{"compound": "NiSr₈", "space_group": "Fm3̄m, cubic", "system": "(331)-oriented surface", "method": "DFT-r2SCAN", "workfunction [eV]": 2.57}
{"compound": "TiV2N", "space_group": "P4/nmm", "system": "(001) surface", "method": "DFT-r2SCAN", "workfunction [eV]": 3.14}
{"compound": "Ag₂BaMg₁₀", "space_group": "Fmmm, orthorhombic", "system": "(100)-oriented surface", "method": "DFT-r2SCAN", "workfunction [eV]": 3.39}
{"compound": "sudburyite (PdSb)", "system": "(101̄0)-oriented surface", "method": "DFT-PBEsol", "workfunction [eV]": 4.62}
{"compound": "SmCoGe", "space_group": "Pnma", "system": "(101) surface", "method": "DFT-r2SCAN", "workfunction [eV]": 2.82}
{"compound": "Ag₂LaMg₄", "space_group": "P4₂/mnm, tetragonal", "system": "(301)-oriented surface", "method": "DFT-r2SCAN", "workfunction [eV]": 3.58}
{"compound": "Mg₃Rh₄Sb", "space_group": "R3̄m, rhombohedral", "system": "(112̄0)-oriented surface", "method": "DFT-r2SCAN", "workfunction [eV]": 4.33}
{"compound": "Cu₂Ga₇Ru", "space_group": "P4/mnc, tetragonal", "system": "(101)-oriented surface", "method": "DFT-r2SCAN", "workfunction [eV]": 4.19}
{"compound": "CrAs", "space_group": "P63/mmc", "system": "(10-10) surface", "method": "DFT-r2SCAN", "workfunction [eV]": 5.29}
{"compound": "YCu2", "space_group": "Imma", "system": "(112) surface", "method": "DFT-r2SCAN", "workfunction [eV]": 3.55}
{"compound": "Ge₂LaZn", "space_group": "P2₁/m, monoclinic", "system": "(010)-oriented surface", "method": "DFT-r2SCAN", "workfunction [eV]": 3.69}
{"compound": "2H graphite (C)", "system": "(0001)-oriented surface", "lab value": "work function 4.56 eV (graphite (HOPG), (0001) face, UPS secondary electron cut-off)", "method": "r2SCAN+rVV10", "workfunction [eV]": 4.33}
{"compound": "CoTa₂", "space_group": "I4/mcm, tetragonal", "system": "(112)-oriented surface, spin-unpolarized", "method": "DFT-r2SCAN", "workfunction [eV]": 4.34}
{"compound": "La3Mg7Sn4", "space_group": "C2/m", "system": "(100) surface", "method": "DFT-r2SCAN", "workfunction [eV]": 3.04}
{"compound": "AsS₃Sc₆", "space_group": "P2₁/m, monoclinic", "system": "(102̄)-oriented surface", "method": "DFT-r2SCAN", "workfunction [eV]": 3.66}
{"compound": "Mg3TaIr4", "space_group": "Im-3m", "system": "(100) surface", "method": "DFT-r2SCAN", "workfunction [eV]": 4.18}
{"compound": "Si₃Ti₂", "space_group": "Fmmm, orthorhombic", "system": "(113)-oriented surface", "method": "DFT-r2SCAN", "workfunction [eV]": 4.37}
{"compound": "CoFeSn₂", "space_group": "P2/m, monoclinic", "system": "(101̄)-oriented surface", "method": "DFT-PBEsol", "workfunction [eV]": 4.37}
{"compound": "Au₂BaCd₃", "space_group": "C2/m, monoclinic", "system": "(001)-oriented surface", "method": "DFT-r2SCAN", "workfunction [eV]": 3.73}
{"compound": "CdPPd₅", "space_group": "P4/mmm, tetragonal", "system": "(101)-oriented surface", "method": "DFT-r2SCAN", "workfunction [eV]": 4.48}
{"compound": "B35 FeGe", "system": "(202̄1)-oriented surface", "method": "DFT-r2SCAN", "workfunction [eV]": 4.52}
{"compound": "SeTa", "space_group": "R3̄m, rhombohedral", "system": "(0001)-oriented surface", "method": "r2SCAN+D4", "workfunction [eV]": 4.93}
{"compound": "PdTe₅", "space_group": "P3̄m1, trigonal", "system": "(011̄3)-oriented surface", "method": "DFT-r2SCAN", "workfunction [eV]": 4.75}
{"compound": "Al₂Ge₂Li₂Sr", "space_group": "R3̄m, rhombohedral", "system": "(101̄4)-oriented surface", "method": "DFT-r2SCAN", "workfunction [eV]": 3.20}
{"compound": "Au₅Ba", "space_group": "P6/mmm, hexagonal", "system": "(112̄0)-oriented surface", "method": "r2SCAN+rVV10", "workfunction [eV]": 4.30}
{"compound": "B2 FeV", "system": "(111)-oriented surface", "method": "DFT-r2SCAN", "workfunction [eV]": 3.91}
{"compound": "Fe3Ir8", "space_group": "C2/m", "system": "(10-1) surface", "method": "DFT-r2SCAN", "workfunction [eV]": 4.57}
{"compound": "Ge₆TiW₂", "space_group": "C222, orthorhombic", "system": "(010)-oriented surface", "method": "DFT-r2SCAN", "workfunction [eV]": 4.28}
{"compound": "Au₆ORb₁₂", "space_group": "R3̄, rhombohedral", "system": "(101̄0)-oriented surface", "method": "r2SCAN+rVV10", "workfunction [eV]": 2.04}
{"compound": "BaGaPtSn₂", "space_group": "I4mm, tetragonal", "system": "(110)-oriented surface", "method": "DFT-r2SCAN", "workfunction [eV]": 3.31}
{"compound": "STe₂Y₆", "space_group": "P2₁/c, monoclinic", "system": "(011)-oriented surface", "method": "DFT-r2SCAN", "workfunction [eV]": 3.22}
{"compound": "B₂Fe₅", "space_group": "Cmmm, orthorhombic", "system": "(101)-oriented surface", "method": "DFT-r2SCAN", "workfunction [eV]": 4.96}